DFT (PBEsol) run on KIO2F2 (Pca21), Ge substituting for I, 1 in 4 finished: theoretical largest E_g near the Fermi energy = 3.354 eV, theoretical energy gap between occupied and unoccupied states = 0.195 eV
hybrid DFT (HSE06) run on monoclinic AuAgC4N4 (P2/c, No. 13), substitutional As impurity at the N site (site 2 of 2), site fraction 1/16 finished: theoretical largest E_g near the Fermi energy = 3.638 eV, theoretical energy gap between occupied and unoccupied states = 3.638 eV
HSE06+D3(BJ) run on triclinic diindium pentatelluride (P1, No. 1), substitutional Si impurity at the In site (site 2 of 2), site fraction 1/8 finished: theoretical largest E_g near the Fermi energy = 0.823 eV, theoretical energy gap between occupied and unoccupied states = 0.000 eV
HSEsol run on rhombohedral Bi6MoO12 (R-3, No. 148), substitutional S impurity at the O site (next to 2 Bi), 8.33% S substitution finished: theoretical largest E_g near the Fermi energy = 2.663 eV, theoretical energy gap between occupied and unoccupied states = 2.663 eV
DFT (PBEsol) run on monoclinic magnesium metavanadate (C2/m, No. 12), substitutional Se impurity at the O site (5-fold site), site fraction 1/36 finished: theoretical largest E_g near the Fermi energy = 1.541 eV, theoretical energy gap between occupied and unoccupied states = 1.541 eV
DD-RSH-CAM run on trirutile magnesium ditantalate finished: theoretical largest E_g near the Fermi energy = 5.612 eV, theoretical energy gap between occupied and unoccupied states = 5.612 eV [expt.: optical gap = 4.28 eV (at an unstated temperature, from the absorption edge in transmission, on a single crystal)]
EV93 run on monoclinic N2H3I3 (P21/m, No. 11) finished: theoretical largest E_g near the Fermi energy = 1.108 eV, theoretical energy gap between occupied and unoccupied states = 1.108 eV
hybrid DFT (HSE06) run on alpha-silver gallate (R-3m, No. 166), substitutional Hg impurity at the Ag site, 7.69% Hg substitution (remark: doubtful) finished: theoretical largest E_g near the Fermi energy = 1.439 eV [expt.: undoped AgGaO2 (3-layer polytype, R-3m): band gap = 2.5 eV (powder, diffuse reflectance)]